Pb4(BO3)2(SO4) (P21/c) | r2SCAN+D4 | lattice constant a: 6.965 Å | lattice constant b: 15.837 Å | lattice constant c: 9.599 Å | cell angle β: 110.51 degrees
zircon (O4SiZr) | PBEsol | volume: 10.9 Å³/atom [observed: volume = 10.88 Å³/atom (diffraction)]
monoclinic Al13Fe4 | HSE06 | spin moment of Fe: 2.35 μB
Pt2Tm (Fd-3m, cubic) | r2SCANh | lattice constant a: 7.564 Å [observed: a = 7.556 Å (MgCu2 type (C15))]
AsI3 (R-3, rhombohedral), lattice parameters and atomic positions from r2SCAN+rVV10 | r2SCAN0 | theoretical least direct gap: 3.67 eV
ClFeO (Pmmn, orthorhombic) | revPBE+D3 (remark: D3 may have made this false) | lattice constant a: 3.368 Å | lattice constant b: 3.679 Å | lattice constant c: 7.904 Å [observed: a = 3.79 Å (on the paper's own axes)]
wakefieldite-(Nd) (NdO4V) | optB86b-vdW | lattice constant a: 7.360 Å | lattice constant c: 6.439 Å [observed: a = 7.331, c = 6.436 Å (powder)]
D8₈ Mn5Si3 | SCAN | lattice constant a: 6.928 Å | lattice constant c: 4.813 Å [observed: a = 6.912, c = 4.81 Å (hexagonal)]
Ba3InS4Cl (I4/mcm) | HSE06 | theoretical band gap: 3.90 eV
BaGa2Ge2O8 (P21/c) | HSEsol | volume: 15.4 Å³/atom [observed: volume = 15.61 Å³/atom (diffraction)]
delafossite CoPdO2 (R-3m) | BEEF-vdW | lattice constant a: 2.886 Å | lattice constant c: 17.988 Å [observed: a = 2.83, c = 17.745 Å (3R delafossite, powder X-ray diffraction)]
Ti3AlC2 (P63/mmc) | r2SCAN+D3 | volume: 12.5 Å³/atom
ferroelectric P2S6Sn2 | B3LYP (remark: it relaxed far from the starting structure) | theoretical least direct gap: 3.87 eV
chalcopyrite As2CdSn | r2SCAN0 | theoretical band gap: 1.09 eV [observed: band gap = 0.26 eV]
GeHfO4 (I41/a, tetragonal) | HSE06, corrected for spin-orbit coupling | theoretical band gap: 6.22 eV
NaCl-type BaSe | revPBE | bulk modulus: 33 GPa [observed: bulk modulus = 36 GPa (rock-salt)]
O18Se5Sr2V3 (Pnma, orthorhombic) | r2SCAN0 | formation energy: -1.91 eV/atom
rock-salt AsTm | LAK | lattice constant a: 5.789 Å [observed: a = 5.719 Å (NaCl structure)]
CuSCN (Pbca) | r2SCAN-L | volume: 16.3 Å³/atom [observed: volume = 16.53 Å³/atom (diffraction)]
sphalerite (SZn) | r2SCAN | isotropic shear modulus: 36.2 GPa | isotropic Young's modulus: 94.3 GPa | isotropic Poisson's ratio: 0.301 | elastic constant C11: 108 GPa | elastic constant C12: 64.4 GPa | elastic constant C13: 64.4 GPa [observed: shear modulus = 33 GPa (cubic, 293 K, polycrystal average from single-crystal data), Young's modulus = 75 GPa (zincblende), Poisson's ratio = 0.29 (sphalerite, CVD material), C11 = 108 GPa (cubic, single crystal, 298 K), C12 = 62.7 GPa (zinc blende)]
rhombohedral Bi2Te3 (R-3m) | vdW-DF2 | longitudinal speed of sound: 2.39 km/s | transverse speed of sound: 1.37 km/s | Debye temperature: 127 K [observed: longitudinal speed of sound = 2600 m/s, or 2.6 km/s (bulk reference value), transverse speed of sound = 1.55 km/s (polycrystal, 300 K, resonant ultrasound), Debye temperature = 155 K (calorimetric, low-temperature limit)]
distorted-rutile NbO2 (I41/a, tetragonal) | BLYP | formation energy: -2.70 eV/atom [observed: formation enthalpy = -796.2 kJ/mol (298 K)]
Ni2In-type GaMnPt | LAK | lattice constant a: 4.380 Å | lattice constant c: 5.708 Å [observed: a = 4.331, c = 5.574 Å (300 K, neutron powder diffraction)]
Heusler AlPd2Zr | vdW-DF-cx | lattice constant a: 6.397 Å [observed: a = 6.406 Å (L2_1 Heusler, polycrystal, powder XRD)]
Ga2GeNa2S6 (Fdd2, orthorhombic) | HSE06+D3 | volume: 22.4 Å³/atom [observed: volume = 23.31 Å³/atom (293 K, diffraction)]
spinel CdCr2Se4 | LDA | bulk modulus: 83 GPa [observed: bulk modulus = 81 GPa (powder, 300 K, synchrotron XRD in helium)]
Al2NiY (Cmcm, orthorhombic) | LDA | lattice constant a: 3.978 Å | lattice constant b: 10.065 Å | lattice constant c: 6.735 Å
Cs2W3O9(TeO3) (P63) | PBE+D3 | electronic permittivity: 4.42
galena (PbS) (Fm-3m) | r2SCAN | volume: 26.7 Å³/atom [observed: volume = 25.98 Å³/atom (200 K, diffraction)]
monoclinic NaNiO2 | r2SCAN | formation energy: -1.42 eV/atom
zincochromite (Cr2O4Zn) | PBEsol+U (remark: of the electrons alone, at long wavelengths, on the crystal relaxed again in that, with a U of 2.8 eV on Cr) | refractive index: 2.29 | birefringence: 0.000
Heusler AlNi2Ta | PBE0 | volume: 13.1 Å³/atom